First-principles data

Calculations on K3ZnH5 [I4/mcm] (+0.75% biaxial strain in the (100) plane) with PBEsol yield a volume of 16.6 Å³ per atom. When unstrained K3ZnH5 (I4/mcm) is measured, the volume is 17.83 Å³/atom (diffraction).

With PBEsol, we obtain for TiVO4 [P-421m] (+2% [110] uniaxial strain, lateral dimensions fixed) a mean distance to the nearest neighbour of 1.873 Å, a shortest distance from Ti to its first shell of neighbours of 1.863 Å and a longest distance from Ti to its first shell of neighbours of 2.092 Å.

With PW91, we obtain for ordered Zr0.25Hf0.75O2 [Cm] a mean electron mass of 0.62 electron masses.

With LDA, we obtain for Pb2TiRuO6 [P4/mmm] a volume of 11.7 Å³ per atom.

With PBEsol, we obtain for Cr3Mn3Zn2C2 [P4mm] a net moment of 0.50 μB per atom.

With PBE, we obtain for HfTiZr2S8 [C222] (-1.5% biaxial strain parallel to (100)) a lattice constant a of 7.181 Å, a lattice constant b of 10.94 Å, a lattice constant c of 6.987 Å, a density of 4.025 g/cm³, a mean distance to the nearest neighbour of 2.472 Å and a shortest distance from Hf to its first shell of neighbours of 2.509 Å.

Calculations on ordered Sn0.5Ge0.5 [Imm2] (+2.4% biaxial strain parallel to (100)) with PET-MAD-S 1.6 (machine-learned potential) yield a volume of 30.0 Å³ per atom.

With r2SCAN, we obtain for Sc5InN6 [P2/m] (-2% [010] uniaxial strain) a lowest optical phonon at the zone centre (negative if imaginary) of 133.8 cm⁻¹.

With PBE, we obtain for InAsO4 [Cmcm] (remark: doubtful: it includes the strain energy of another functional's geometry) an energy of formation of -1.34 eV per atom. As measured, InAsO4 (phase not stated) has a formation enthalpy of -233.8 kcal/mol (298 K).

Calculations on Ti4AlSiC2 [Pm] with PBE yield a density of states within about 0.2 eV of the Fermi level of 0.434 states/eV per atom.

Calculations on ordered Sn0.5Si0.5O2 [Pmmm] (P = 5 GPa) with PBE+D3(BJ) yield a mean electron mass of 0.25 electron masses.

With PBE, we obtain for YAuIn [P-62m] a volume of 23.2 Å³ per atom. When it is measured, the volume is 22.24 Å³/atom (diffraction).

Calculations on a sheet of Bi2Te3 (+2% biaxial strain in its plane) with PBE yield an electron affinity of 4.78 eV.

Calculations on β-Ge3N4 [P63/m] (+3% biaxial strain in the (0001) plane) with r2SCAN+D3(BJ) yield a lowest optical phonon at the zone centre (negative if imaginary) of 113.4 cm⁻¹, a mean electronic relative permittivity of 4.966 and a long-wavelength refractive index (mean over directions) of 2.228. As measured, unstrained Ge3N4 (Fd-3m) has a refractive index of 2.4 (Brillouin scattering combined with laser ultrasonics).

Calculations on AlGaNAs [Cm] (ordered Cm structure with 56% unlike-atom pairs) with PET-OMAD-S (machine-learned potential) yield an energy of formation of -0.35 eV per atom.

With PBEsol, we obtain for Hf3SiO8 [Immm] a mean electron mass of 0.79 electron masses.